Simulation summary

compound & space group & system & functional & remark & ω_max(Γ) [cm⁻¹] & experiment \\
\hline
CuMoF6 & R-3 & - & SevenNet-0 (machine-learned potential) & doubtful: it relaxed to a cell whose proportions differ from the given one's by over 8%; without LO-TO splitting & 535 & - \\
Zr2MoAu & P4/mmm & +0.75% shear strain between [100] and [001] & PBEsol & doubtful: differences from other cells or methods may come from unequal k-meshes, smearings or other settings; without LO-TO splitting & 228 & - \\
VMoSe3Te & P3m1 & - & r2SCAN+rVV10 & without LO-TO splitting & 343 & - \\
K2PtS2 & Cmc21 & P = 4 GPa & PBEsol & without LO-TO splitting & 373 & - \\
Ta2NbV3Mn6 & Cmmm & +2% biaxial strain in the (010) plane & r2SCAN & without LO-TO splitting & 335 & - \\
Sn2SiGe5 & Cm & - & r2SCAN & without LO-TO splitting & 378 & - \\
AgYGaSn & Pmmm & - & MACE-MPA-0 (machine-learned potential) & without LO-TO splitting & 167 & - \\
CsSnGaF6 & P1 & uniaxial strain ∥ [001]: -1.2% & PBEsol & without LO-TO splitting & 529 & - \\
Ir3InAl2 & P4/mmm & - & PBEsol & without LO-TO splitting & 409 & - \\
Co2Al2Si & P-3m1 & -1% uniaxial strain along [0001] & r2SCAN & without LO-TO splitting & 411 & - \\
Mn5S2Te3 & R3m & - & PET-OMat-S (machine-learned potential) & not the ground state; without LO-TO splitting & 285 & - \\
InGa3P2Sb2 & P3m1 & +3% biaxial strain in the (0001) plane, other dimensions held & r2SCAN & without LO-TO splitting & 332 & - \\
C15 TiCo2 & - & under biaxial strain of +2% in the (110) plane & HSE12 & without LO-TO splitting & 383 & - \\
Al2InP3 & P6322 & under biaxial strain of -3.6% in the (10-10) plane & r2SCAN & without LO-TO splitting & 401 & - \\
Ag3SO4F & P-43m & P = 8 GPa & PBEsol+D3(BJ) & without LO-TO splitting & 1051 & - \\
Na2SiGeH6 & Pm & - & r2SCAN & without LO-TO splitting & 1953 & - \\
SrCoS2O8 & C2/m & - & HISS & without LO-TO splitting & 1304 & - \\
rock-salt cadmium(II) oxide & - & under biaxial strain of -2.25% in the (110) plane & PBEsol & without LO-TO splitting & 316 & unstrained CdO (rocksalt, Fm-3m): highest zone-centre phonon = 262 cm⁻¹ (infrared measurements) \\
Zr2Au3 & P4/nmm & - & MACE-MPA-0 (machine-learned potential) & without LO-TO splitting & 187 & - \\
MgPt4PdSb & P4/mmm & - & PBEsol & without LO-TO splitting & 277 & - \\
Ba2BiNbO6 & R-3 & ε_biax = +2% in the (0001) plane, all other strains zero & PBEsol & without LO-TO splitting & 703 & - \\
In4Ga3P3As4 & R3m & +1.5% uniaxial strain along [0001] & PET-OMat-S (machine-learned potential) & without LO-TO splitting & 332 & - \\
TiTa4 & R-3m & under biaxial strain of -1.2% in the (0001) plane & r2SCAN & without LO-TO splitting & 192 & - \\
magnesium selenide & R3m & - & r2SCAN & without LO-TO splitting & 314 & - \\
Zr2VC3 & P-3m1 & - & PET-OMAD-S (machine-learned potential) & without LO-TO splitting & 650 & - \\
Cs2AuPbF6 & Fm-3m & - & r2SCAN & without LO-TO splitting & 328 & - \\
Rb3Ag2AuCl6 & C2/m & on the lattice of K3Ag2AuCl6 & r2SCAN & without LO-TO splitting & 355 & - \\
stannite-type copper zinc tin sulfide & - & uniaxial strain ∥ [100]: +1.5% & PBEsol & without LO-TO splitting & 341 & unstrained Cu2ZnSnS4 (I-4): highest zone-centre phonon = 352 cm⁻¹ (single crystal, polarised Raman scattering) \\
Pb2CdSSe2 & Imm2 & - & PET-MAD-S 1.6 (machine-learned potential) & without LO-TO splitting & 188 & - \\
Ge3SSe2 & C2/c & - & PET-OMAD-S (machine-learned potential) & without LO-TO splitting & 180 & - \\
orthorhombic BaSi2 & Pnma & - & r2SCAN & without LO-TO splitting & 506 & BaSi2 (orthorhombic, Pnma): highest zone-centre phonon = 486 cm⁻¹ (film, Raman microscopy) \\
Cd5S2Se2Te & Imm2 & - & Stillinger-Weber (force field) & without LO-TO splitting & 366 & - \\